Computed values

- HfSiC$_2$ (P$\bar{4}$m2, tetragonal), +1% biaxial strain in the (001) plane: PET-MAD-S 1.6 (machine-learned potential) energy difference ΔE with respect to the unstrained lattice 1.492 meV/atom, average in-plane normal stress (+ tensile, − compressive) 1.846 GPa
- cubic perovskite CsCaF3 (Pm-3m): PBE+D3(BJ) electron band mass 0.45 mₑ
- ZnSe (P63/mmc): PBE+D3(BJ) (remark: doubtful: it includes the strain energy of another functional's geometry) relative energy vs. the sphalerite-type polymorph 228.1 meV/atom
- HfWAlC (P$\bar{6}$m2, hexagonal): DFT (PBEsol) length of lattice vector a 3.105 angstrom, c-axis length 13.84 angstrom, mass density 11.54 g/cc, nearest-neighbor distance averaged over all atoms 2.334 angstrom
- NaInSe2 (R-3m), -3.6% biaxial strain in the (0001) plane, other dimensions held: HSE06@PBE computed bandgap 1.69 eV
- pyrite FeS2 (Pa-3): DFT (PBEsol) volume per atom 12.6 Å^3/atom [lab value: volume 13.25 Å³/atom (295 K, diffraction)]
- PtAgCu$_2$ (I$\bar{4}$m2, tetragonal): DFT (PBEsol) incompressibility 179 GPa
- zinc-blende ZnS (F-43m), at 3 GPa: PET-OMAD-S (machine-learned potential) average κ$_L$ at 300 K 45.37 W/(m K), average lattice thermal conductivity of the isotopically pure crystal at 300 K 54.12 W/(m K) [lab value: ZnS (zincblende, F-43m) at ambient pressure: thermal conductivity 0.26 W/(cm K) (300 K)]